DFT results

1. CuAu-ordered Ga2PAs in P-4m2, (001)-plane biaxial strain: +1.5%: PBE+D3 volume 22.5 Å³ per atom
2. K4ZnAs2 in R-3m, (0001)-plane biaxial strain: +2%: PET-MAD-S 1.6 (machine-learned potential) (remark: without LO-TO splitting) highest zone-center phonon frequency 334 cm⁻¹
3. aluminium, (001)-plane biaxial strain: -0.75%: DFT-PBE density of states within about 0.2 eV of the Fermi level 0.381 states/eV per atom, mean Fermi velocity 14.88 10⁵ m/s, Drude plasma energy (mean over directions) 12.44 eV, Drude plasma energy (in the basal plane) 12.41 eV, Drude plasma energy (along c) 12.50 eV, resistivity times mean free path, ρλ (mean over directions) 5.020 10⁻¹⁶ Ω m² [lab value: unstrained Al (Fm-3m): plasma energy 15.2 eV (from fit of measured dielectric function to free-electron model, optical), plasma energy 14.9 eV, product of resistivity and mean free path 7.6 10⁻¹⁶ Ω m² (single crystal, by Fuchs' model, residual resistivity against thickness); unstrained Al (fcc, Fm-3m): plasma energy 14.75 eV (optical)]
4. germanium carbide in R-3m, uniaxial strain ∥ [0001]: +1.2%: PBEsol on HSE06 bands + SOC electron mobility at 300 K (across the stress, on average) 395.2 cm²/(V s)
5. AgAl in P63/mmc: DFT-PBEsol lattice constant a 2.924 Å, lattice constant c 8.779 Å, density 6.888 g/cm³, mean distance to the nearest neighbour 2.769 Å
6. AlB2-type vanadium diboride in P6/mmm, pressurized to 15 GPa: DFT-r2SCAN calculated band gap 0.00 eV [lab value: VB2 (P6/mmm) at ambient pressure: band gap 0 eV (a metal, no gap)]
7. c-boron monophosphide: WC volume 11.6 Å³ per atom [lab value: volume 11.77 Å³/atom (diffraction)]
8. TiRu2Cu in P4/mmm: WC density of states within about 0.2 eV of the Fermi level 1.095 states/eV per atom, mean Fermi velocity 2.848 10⁵ m/s
9. BeAl2Rh3 in P-3m1: DFT-PBEsol longitudinal speed of sound in a polycrystal 6.702 km/s, transverse speed of sound in a polycrystal 3.779 km/s, elastic Debye temperature 542.3 K
10. Ge3Si in P-4m2: DFT-r2SCAN lattice constant a 3.967 Å, lattice constant c 5.600 Å, density 4.635 g/cm³, mean distance to the nearest neighbour 2.418 Å, shortest distance from Si to its first shell of neighbours 2.409 Å, longest distance from Si to its first shell of neighbours 2.409 Å
11. WSiC2 in P-4m2: DFT-PBEsol formation energy 0.45 eV per atom
12. Ti2NbMoN4 in Cmmm: r²SCAN+D3(BJ)-ATM+SOC density of states within about 0.2 eV of the Fermi level 0.470 states/eV per atom
13. CaZn5 in P6/mmm: DFT-PBEsol resistivity from phonons at 300 K (in the basal plane) 13.90 μΩ cm, resistivity from phonons at 300 K (along c) 9.505 μΩ cm, electron-phonon coupling constant λ 0.423, electrons' mean free path at 300 K 10.71 nm
14. Nb2B in P-3m1: DFT-PBE volume 14.9 Å³ per atom
15. HfTaC2 in P4/nmm, 2:2 superlattice: DFT-PBEsol formation energy -0.86 eV per atom
16. B2 YZn: DFT-PBEsol density of states within about 0.2 eV of the Fermi level 1.141 states/eV per atom, mean Fermi velocity 2.918 10⁵ m/s, Drude plasma energy (mean over directions) 4.166 eV, resistivity times mean free path, ρλ (mean over directions) 10.08 10⁻¹⁶ Ω m²
17. HfSiC2 in R3m, (0001)-plane biaxial strain: +1%: MACE-MPA-0 (machine-learned potential) energy relative to the unstrained cell 1.901 meV/atom, mean in-plane stress, positive in tension 2.202 GPa
18. TaAu in Pm-3m: DFT-PBEsol density 18.03 g/cm³, mean distance to the nearest neighbour 2.827 Å, mean distance from Ta to its 8 nearest neighbours 2.827 Å, mean distance from Au to its 8 nearest neighbours 2.827 Å
19. HgCdS2 in P3m1: DFT-PBEsol density 6.228 g/cm³, mean distance to the nearest neighbour 2.534 Å, lattice constant a 4.149 Å, lattice constant c 6.746 Å, mean distance from the Cd site to its 4 nearest neighbours 2.530 Å
20. LiAgCl2 in P4/mmm: r²SCAN+D3(BJ) hole mass (harmonic mean over directions) 0.627 m_e, energy of mixing from AgCl and LiCl in the Fm-3m structure 43.83 meV/atom
21. cubic zinc monosulfide: DFT-PBEsol shear modulus (Hill average) 34.55 GPa, Young's modulus (Hill average) 90.60 GPa, elastic constant C11 107.8 GPa, elastic constant C12 66.07 GPa, elastic constant C44 48.40 GPa [lab value: shear modulus 33 GPa (cubic, 293 K, polycrystal average from single-crystal data), Young's modulus 75 GPa (zincblende), C11 104.6 GPa (zincblende, 300 K), C12 62.7 GPa (zinc blende), C44 44.6 GPa (sphalerite, single crystal, 298 K)]
22. rock-salt CaS in Fm-3m, +0.8% biaxial strain in the (001) plane: DFT-PBEsol bulk modulus 58 GPa [lab value: unstrained CaS (Fm-3m): bulk modulus 64 GPa]
23. Ti2NbVN4 in Cmmm: DFT-r2SCAN formation energy -1.53 eV per atom
24. alpha-B in R-3m, -3% biaxial strain in the (0001) plane, other dimensions held: r²SCAN+rVV10 (remark: doubtful) mean electron effective mass 0.96 electron masses [lab value: unstrained B (β-rhombohedral, R-3m): electron mass 4.5 m_e]